Computed values

rhombohedral tin ditelluride (#166) by r2SCAN+D3(BJ) => density 6.536 g/cm³, mean distance to the nearest neighbour 2.967 Å, lattice constant a 4.162 Å, lattice constant c 56.99 Å, mean distance from the Te site to its 3 nearest neighbours 2.968 Å
trigonal Ta₃Nb₂CN₄ (#156) by PET-OMat-S (machine-learned potential) => volume 11.1 Å³/atom
monoclinic YIn₂BiTe₄ (#10) by PET-OMat-S (machine-learned potential) => lowest optical phonon at the zone centre (negative if imaginary) 23.34 cm⁻¹
hexagonal Ta₄ZnTlC₂ (#187) by mBEEF => computed band gap 0.00 eV
monoclinic C₂N₂O₆S₂ (#15), P = 4.5 GPa by r2SCAN+D3(BJ) (remark: doubtful) => hole mass (harmonic mean over directions) 5.197 m_e
orthorhombic Fe₁₃Ni (#38), +0.75% (100) biaxial strain by r2SCAN (remark: doubtful: it relaxed to a cell whose proportions differ from the given one's by over 8%) => density of states within about 0.4 eV of the Fermi level 0.758 states/eV per atom, spin polarisation near the Fermi level -65.35 %, largest spin moment on one atom 2.938 μB, energy relative to the unstrained cell 1.578 meV/atom, mean in-plane stress, positive in tension 2.793 GPa
orthorhombic MgIr₂Al₂ (#59) by r2SCAN => density 9.588 g/cm³, mean distance to the nearest neighbour 2.527 Å, lattice constant a 4.158 Å, lattice constant b 4.261 Å, lattice constant c 9.046 Å, mean distance from the Al site to its first shell of neighbours 2.734 Å
Ti2Rh2ZnGa (C2/m) by MS2 (remark: doubtful: it includes the strain energy of another functional's geometry) => energy of formation -0.66 eV/atom
WMo3Se3Te5 (P3m1) by optB88-vdW => computed smallest direct gap 0.829 eV
orthorhombic ZrTi₅O₈ (#65) by PBEsol => volume 10.1 Å³/atom
FeZn6 (Fm-3m), +3% biaxial strain in the (111) plane, other dimensions held by EV93 (remark: doubtful) => largest spin moment on one atom 1.774 μB
MnRh2WO8 (Cmmm), -3.6% biaxial strain in the (100) plane by PBEsol => net moment 0.21 μB/atom
tetragonal Ag₃InGa₂Se₆ (#82) by PET-MAD-S 1.6 (machine-learned potential) => volume 25.9 Å³/atom
monoclinic Au₈Pb₂Sb (#12) by PET-MAD-S 1.6 (machine-learned potential) => volume 21.4 Å³/atom
tetragonal Sr₂ZrAu₃Sb₄ (#115), at the lattice parameters of Sr₂ZrPd₃Sb₄ by MACE-MPA-0 (machine-learned potential) => elastic constant C44 16.41 GPa, Poisson's ratio (Hill average) 0.409
keatite (silicon(IV) oxide), -3% [110] uniaxial strain by non-SCC DFTB (tight binding) => volume 13.6 Å³/atom; vs expt.: unstrained SiO2 (P43212): volume = 13.22 Å³/atom (293 K, diffraction)
orthorhombic Ca₂PtZn₂ (#71) by PET-OMat-S (machine-learned potential) => volume 22.0 Å³/atom
tetragonal MgIrLi₂ (#123) by PET-MAD-S 1.6 (machine-learned potential) => lowest optical phonon at the zone centre (negative if imaginary) 168.9 cm⁻¹
LaYSbBi (R3m), +2% uniaxial strain along [11-20], other dimensions held by BEEF-vdW => density of states within about 0.2 eV of the Fermi level 0.144 states/eV per atom
trigonal Zr₂SnS₆ (#164), -2.4% (0001) biaxial strain by rev-vdW-DF2 => mean electron mass 0.47 m_e
monoclinic CdGa₄P₄Se (#8) by r2SCAN+D3(BJ) => computed band gap 1.63 eV
double perovskite Cs₂CuBiCl₆ (#225) by HSE06 => computed band gap 2.22 eV
NbCo7 (Fm-3m) by PBEsol => net moment 1.04 μB/atom
orthorhombic Cr₅Mn (#65) by r2SCAN (remark: doubtful) => density of states within about 0.2 eV of the Fermi level 0.505 states/eV per atom, spin polarisation near the Fermi level 44.49 %, largest spin moment on one atom 2.530 μB
rhombohedral Ti₃IrNi₃Si₅ (#160) by MACE-MPA-0 (machine-learned potential) (remark: without LO-TO splitting) => top optical phonon 301 cm-1
Sc3In2N5 (Immm), +1.5% biaxial strain in the (100) plane by r2SCAN => lowest optical phonon at the zone centre (negative if imaginary) 107.6 cm⁻¹, mean electronic relative permittivity 8.765, long-wavelength refractive index (mean over directions) 2.961
monoclinic FeNb₂S₆ (#8), -1.6% [010] uniaxial strain by rVV10 => energy relative to the unstrained cell 2.071 meV/atom, uniaxial stress, positive in tension -2.233 GPa
tetragonal Ba₂Fe₂OSe₂F₂ (#139) by CHGNet 0.3.0 (machine-learned potential) => bulk modulus 51 GPa
trigonal Cr₂SbTe₆ (#162) by PBEsol+SOC => density of states within about 0.2 eV of the Fermi level 0.451 states/eV per atom, largest spin moment on one atom 2.641 μB, largest orbital moment on one atom, in size 0.018 μB
CrMoO6 (P4/mmm), at 7.5 GPa by LDA => volume 12.1 Å³/atom
orthorhombic MgCd₃Ga₅ (#42) by PET-OMat-S (machine-learned potential) => volume 20.6 Å³/atom
rhombohedral Sr₃As₂O₄Te₂ (#166) by rVV10 => lowest optical phonon at the zone centre (negative if imaginary) -37.54 cm⁻¹